Simulation summary

At the PET-OMAD-S (machine-learned potential) level, BaAgSi (space group P63/mmc) shows a bulk modulus B_0 of 48 GPa.
According to DFT (PBEsol), BaCuPS4 (space group I-4) has an electron band mass of 1.43 m_e.
At the hybrid DFT (HSE06) level, V_{Sr}^{0} (site 2 of 2) in Sr3Ta2TiO9 (space group P-3m1) (30-atom simulation cell) shows a DOS near E_F (about ±0.4 eV) of 0.188 states/eV per atom.
According to MS-PBEl, the UTcC2(001) surface (space group Pnma) (5.5 Å thick film) has a vacuum work function of 4.60 eV.
According to SCC-DFTB+LJ (tight binding), H_{i}^{0} in simple hexagonal graphite (C) (72-atom simulation cell) has a M_tot per cell of 1 μB and a largest local magnetic moment (spin contribution) of 0.895 μB.
At the hybrid DFT (HSE06) level, Sc2AlSi2 (space group Immm) shows a DOS near E_F (about ±0.4 eV) of 0.362 states/eV per atom.
At the TM level, MgScAu2Si2 (space group P-6m2) shows a theoretical bandgap energy of 0.00 eV.
At the DFT (r2SCAN) level, C substituting for O (site 3 of 4) in YInO3 (space group P63cm) (1 in 18) shows a lattice constant a of 6.318 Å, a unit-cell parameter c of 12.38 Å, an average of the 4 shortest interatomic distances from the doping site of 2.407 Å and a volume change per atom of 1.679 %.
At the DFT (LDA) level, P_{Mg} in antifluorite Mg2Ge (1 of 16 replaced) (remark: doubtful) shows a M_tot per cell of 0.004 μB and a largest local magnetic moment (spin contribution) of 0.000 μB.
At the DFT (r2SCAN) level, a (001) film of Ra2AuO3 (about 13 Å thick (on the ordered crystal's own axes), with Ba for the outermost Ra) shows a DOS near E_F (about ±0.2 eV) of 0.069 states/eV per atom.
At the DFT (PBEsol) level, a neutral Pt vacancy in Sr6RhPt (space group P-31c) (32-atom cell) shows a DOS near E_F (about ±0.4 eV) of 0.650 states/eV per atom.
At the r2SCAN+D4 level, Ga_{Zn} in ZnBr2 (space group P42/nmc) (1 of 8 replaced) shows a M_tot per cell of 1 μB and a largest local magnetic moment (spin contribution) of 0.326 μB.
According to sX-LDA, AgTlI2 (space group I4/mcm) has a theoretical bandgap energy of 1.93 eV.
At the hybrid DFT (HSE06) level, the Sc3ZnN(10-10) surface (space group R-3c) (5.3 Å thick film) shows a vacuum work function of 3.15 eV.
According to MVS, V_{S}^{0} (site 1 of 3) in Cd4Hg2S5Te (space group C222) (24-atom simulation cell) has a theoretical widest band gap in the vicinity of the Fermi level of 1.890 eV and a theoretical E_LUMO − E_HOMO of 1.890 eV.
According to r2SCAN+rVV10, ZnCu2Ag12 (space group Immm) (remark: doubtful: it includes the strain energy of another functional's geometry) has a ΔE_mix vs. Immm CuAg4 and Immm ZnAg4 of -2.970 meV atom⁻¹.
According to optB88-vdW, Te_{Se} (site 2 of 4) in TiHf2TaSe8 (space group P2/m) (1 of 16 replaced) (remark: doubtful: it includes the strain energy of another functional's geometry) has a substitution energy of 0.69 eV.
At the DFT (r2SCAN) level, V_{Ca}^{0} (site 1 of 3) in Ca5MgS6 (space group C2/m) (36-atom simulation cell) (remark: doubtful: the moment doesn't fit the electron count, so bands are partly filled on this k-mesh) shows a M_tot per cell of 1.009 μB and a largest local magnetic moment (spin contribution) of 0.142 μB.
According to r2SCAN+D3(BJ)-ATM, Ge_{In} in InAlSe3 (space group Cc) (1 of 6 replaced) has a theoretical widest band gap in the vicinity of the Fermi level of 0.801 eV and a theoretical E_LUMO − E_HOMO of 0.000 eV.
According to DFT (r2SCAN), the D022-TiNi3(100) surface (3.5 Å thick film) has a DOS near E_F (about ±0.2 eV) of 1.087 states/eV per atom.
At the DFT (r2SCAN) level, V_{Se}^{0} in Y5SiSe4 (space group I4/m) (30-atom supercell, elemental reference states) shows a defect formation energy of 4.52 eV.
At the r2SCAN+D3(BJ) level, a two-dimensional crystal of ordered NiSe1.5S0.5 (space group C2/m) (1L nanosheet) shows a nearest-neighbor distance averaged over all atoms of 2.305 Å, a vertical distance between the top and bottom atoms of 2.805 Å, a lattice constant a of 3.430 Å and a b of 11.88 Å.
According to hybrid DFT (HSE06), CsRbTeCl4Br2 (space group I-4m2) has a theoretical bandgap energy of 3.03 eV.
According to MACE-MPA-0 (machine-learned potential), Re_{Zn} in cubic ZnS (1 of 16 replaced) has a substitution energy of 4.11 eV.
At the hybrid DFT (HSE06) level, the YScInN3(100) surface (space group P4/nmm) (9.9 Å thick film) shows a valence band maximum below the vacuum level of 4.17 eV.
According to DFT (PBEsol), LiCu3 (space group R-3m) has a bulk modulus B_0 of 111 GPa.
Experiment gives NdCo2P2 (I4/mmm) an ordered moment of 2.78 μB (for Nd, 2 K, neutron powder diffraction). At the hybrid DFT (HSE06) level, ThCr2Si2-type NdCo2P2 shows a DOS near E_F (about ±0.2 eV) of 0.735 states/eV per atom, a spin polarization ratio near the Fermi energy of 52.54 % and a largest local magnetic moment (spin contribution) of 3.212 μB.
Experiment gives Y5Sn3 (P63/mcm) a formation enthalpy of -582.4 kJ/mol (calorimetry). At the optPBE-vdW level, Y5Sn3 (space group I4/mcm) (remark: doubtful: it includes the strain energy of another functional's geometry) shows a formation energy of -0.72 eV atom⁻¹.
According to DFT (r2SCAN), PdCr2Te4 (space group I41/amd) has a DOS near E_F (about ±0.4 eV) of 0.540 states/eV per atom, a spin polarization ratio near the Fermi energy of -4.05 % and a largest local magnetic moment (spin contribution) of 3.233 μB.
At the DFT (r2SCAN) level, the Ba2MgF6(10-10) surface (space group P-3m1) (19.9 Å thick film) shows a surface energy γ of 0.71 J/m².
At the hybrid DFT (HSE06) level, Ca2Mg25Sc18Ru9 (space group Cmmm) (mid pair) shows a DOS near E_F (about ±0.4 eV) of 0.346 states/eV per atom.
According to DFT (r2SCAN), a neutral Al vacancy (next to 6 Al and 6 Cr) in TiCrAlC (space group P-6m2) (32-atom cell) has a DOS near E_F (about ±0.4 eV) of 0.494 states/eV per atom, a spin polarization ratio near the Fermi energy of 15.30 % and a M_tot per cell of 13.91 μB.